Calculated properties

formula; symmetry; case; functional; remark; result; expt.
ordered TaTiSi₁.₅Ge₀.₅; Pmm2; 2:2 superlattice; DFT-PBEsol; -; average distance d_avg from Ta to the 12 nearest atoms 2.817 Å; -
VTe₂ (vanadium ditelluride); -; atomically thin sheet; rev-vdW-DF2; -; valence band maximum below the vacuum level 5.2 eV; -
In4AlGaN6; Pm; 1 + 1 superlattice; B3LYP; -; calculated band gap 1.6 eV; -
ordered Ta₂Mo₀.₅W₀.₅Co; P4/mmm; 1:1 superlattice; EAM (force field); -; "Hill-averaged shear modulus GH 51.83 GPa; Young's modulus (Voigt–Reuss–Hill average) 140.8 GPa; Poisson's ratio (Voigt–Reuss–Hill average) 0.359; polycrystalline longitudinal elastic wave velocity vl 4.010 km s⁻¹; polycrystalline transverse sound velocity 1.881 km s⁻¹; elastic-constant Debye temperature TD 250.8 K"; -
NiCoSi₂Ge₂; P4mm; 1:1 superlattice; DFT-PBE; -; average DOS within approximately ±0.4 eV of the Fermi level 0.263 states/eV per atom; -
NiFe; P-6m2; -; PW91; -; net magnetization 1.6 μB/atom; Fe0.5Ni0.5 (alloy, Fm-3m): saturation moment per atom 1.69 μB (experimental value quoted from Swartzendruber et al.)
InAlScYN₄; Pm; 2:2 superlattice; MACE-MPA-0 (machine-learned potential); -; cell volume per atom 13 Å^3/atom; -
ordered In₀.₂₅Ga₀.₂₅Al₀.₅N; I-4; 1:1 superlattice; PBE0@PBE; -; calculated band gap 3.8 eV; -
PtLaSi; I4₁md; -; PET-OMat-S (machine-learned potential); -; cell volume per atom 22 Å^3/atom; -
CdCl₂ (cadmium chloride); -; atomically thin sheet, two monolayers stacked with a 180° twist, chlorine above chlorine; hybrid DFT (HSE06); -; valence band maximum below the vacuum level 8.9 eV; -
PbHgTe2; -; sheet, two layers, parallel, Te over a hollow; hybrid DFT (HSE06); doubtful: the k-mesh, or the interpolation on it, may be too coarse; valence band maximum below the vacuum level 5.1 eV; -
ordered Hf₀.₅Zr₀.₅PdSn; P-4m2; 1:1 superlattice; PET-OMat-S (machine-learned potential); -; cell volume per atom 22 Å^3/atom; -
Ga2SeS; -; sheet; hybrid DFT (HSE06); -; calculated lowest direct bandgap 3.304 eV; -
Al₃PSbAs; Pmm2; 1:1 superlattice; MACE-MPA-0 (machine-learned potential); -; K0 74 GPa; -
BiSbSe3; -; sheet, two layers, turned 180°, Se over Sb; r2SCAN+D3(BJ); -; "cell parameter a 4.073 Å; avg. NN distance rNN 2.854 Å; thickness d from the bottommost to the topmost atom 16.74 Å; center-to-center interlayer distance 9.808 Å"; -
SnPb3Se4; R3m; -; DFT-PBEsol; -; "crystallographic density Dx 7.811 g/cm³; avg. NN distance rNN 2.942 Å; cell parameter a 8.599 Å; unit cell dimension c 10.52 Å; average distance d_avg from Se to the 6 nearest atoms 3.041 Å"; -
Sr2ZrTiO6; P4/mmm; 2 + 2 superlattice; PBE0+D3(BJ); -; calculated band gap 4.1 eV; -
ZrS₂ (zirconium disulfide); -; atomically thin sheet, two monolayers stacked with a 180° twist, sulfur above sulfur; DFT (LDA); -; calculated lowest direct bandgap 1.501 eV; -
BiSbSe₂Te; -; atomically thin sheet; DFT (LDA); -; ΔHf -0.1 eV/atom; -
ordered GaP₀.₅Sb₀.₅; R3m; -; DFT (r2SCAN); -; calculated band gap 0.0 eV; -
ordered MoS₀.₇₅SeTe₀.₂₅; P3m1; -; DFT (LDA); -; ΔHf -0.8 eV/atom; -
ordered In₀.₅Ga₀.₅AlO₃; Pm; 2:2 superlattice; SevenNet-0 (machine-learned potential); -; K0 145 GPa; -
In4AsPSb2; P2221; 2 + 2 superlattice; DFT-PBEsol; -; "crystallographic density Dx 5.487 g/cm³; avg. NN distance rNN 2.662 Å; cell parameter a 6.273 Å; b 12.49 Å; unit cell dimension c 6.245 Å; average distance d_avg from As to the 4 nearest atoms 2.673 Å"; -
CdMgO2; P-4m2; -; DFT-PBEsol; -; ΔHf -1.8 eV/atom; -